Calculated properties

We ran DFT-r2SCAN on rhombohedral MgCu5 intermetallic (R32, #155) and found that its ΔHf is 0.00 eV per atom.

When tetragonal CuIn5Te8 (copper indium telluride) (P-42m, #111) is calculated with r²SCAN+rVV10, the ΔHf is -0.40 eV per atom.

When a (211)-oriented surface of cubic PtBiSb (platinum bismuth antimonide) (P2_13, #198) is calculated with RPBE, the surface energy σ is 0.60 J m⁻².

When a (211)-oriented surface of tetragonal LiPdBi intermetallic (I4mm, #107) is calculated with DFT-r2SCAN, the surface energy σ is 0.49 J m⁻².

We ran r²SCAN+rVV10 on monoclinic HfMoO4 (hafnium molybdenum oxide) (P2_1/c, #14) and found that its magnetization M is 0.00 Bohr magnetons per atom.

We ran RPBE on rock-salt InTe(210) (remark: perhaps lowered by a distortion) and found that its surface energy σ is 0.12 J m⁻².

We ran r²SCAN+rVV10 on a (0001)-oriented surface of rhombohedral Sn3Se4 (tin selenide) (R-3m, #166) and found that its electron work function is 5.27 eV.

When cobalt on the aluminum site (CoAl) in alpha-Al2O3 is calculated with the study of a defect (r²SCAN, against HSE06's band edges), the defect formation energy at mid-gap under the most favorable growth conditions is 0.34 eV.

We ran DFT-r2SCAN on tetragonal LaCuOTe (P4/nmm, #129) and found that its computed minimum direct band gap is 1.48 eV. In experiments on it, the band gap is 2.31 eV (293 K, optical absorption edge).

We ran optB86b-vdW on rhombohedral Ti2AsTe2 (R-3m, #166) and found that its magnetization M is 0.00 Bohr magnetons per atom.

We ran DFT-PBEsol on a (201)-oriented surface of tetragonal Hf2Al intermetallic (I4/mcm, #140) and found that its surface energy σ is 2.08 J m⁻².

We ran r²SCAN+rVV10 on hexagonal MgCoOS(10-10) (P6_3mc, #186) and found that its ionisation energy is 5.22 eV.

When triclinic Sr8P5F (P1, #1) is calculated with DFT-HSE06, the computed minimum direct band gap is 1.54 eV and the computed band gap with SOC is 1.53 eV.

When orthorhombic LaTe3 (lanthanum telluride) (Cmcm, #63) (no spin) is calculated with r²SCAN+rVV10, the mass per unit volume is 6.70 g/cm³, the crystal binding energy relative to isolated atoms is 4.19 eV per atom and the electronic density of states at the Fermi level N(EF) is 0.197 per eV per atom. Measurements on LaTe3 (orthorhombic (pseudotetragonal), Cmcm) find a density of 6.88 g/cm³.

We ran r²SCAN+U on triclinic Y16Mo15SbO48(110) (P-1, #2) (remark: may be polar) and found that its surface energy σ is 1.62 J m⁻².

We ran DFT-r2SCAN on tetragonal CaTi3N (calcium titanium nitride) (P4/mmm, #123) and found that its mean atomic volume is 16.6 Å^3/atom.

We ran DFT-r2SCAN on YSc3O6 (P21/m) and found that its mean atomic volume is 11.5 Å^3/atom.

We ran DFT-r2SCAN on Sr3CaHf4O12 (Pm) and found that its mass per unit volume is 7.48 g/cm³, its decomposition energy (negative if stable) is 8 meV per atom and its crystal binding energy relative to isolated atoms is 6.99 eV per atom.

We ran DFT-HSE06 on monoclinic TiAs2O7 (C2/c, #15) and found that its ΔHf is -1.80 eV per atom.

When monoclinic Ga2GeI8(021) (C2/m, #12) is calculated with r²SCAN+rVV10, the surface energy σ is 0.16 J m⁻².

We ran r²SCAN+rVV10 on hexagonal ZrSb (zirconium antimonide) (P6_3/mmc, #194) and found that its magnetization M is 0.00 Bohr magnetons per atom.

When monoclinic MoSb2O6 (C2/m, #12) is calculated with r²SCAN+rVV10, the ΔHf is -1.66 eV per atom.

When monoclinic Ca7GeRu16O48 (Cm, #8) is calculated with DFT-r2SCAN, the maximum local moment m_max is 1.41 Bohr magnetons, the spontaneous magnetization is 0.00 T and the energetic preference for ferromagnetism over the lowest-lying alternative ordering is -138 meV per magnetic atom.

We ran r²SCAN with independent particles and G0W0's gap, at long wavelengths on wolframite InTaO4 (P2/c) (gap: G0W0, wavelength: 589, thickness: 500) and found that its static refractive index in the independent-particle approximation is 2.02 and its zero-frequency birefringence at the independent-particle level is 0.060.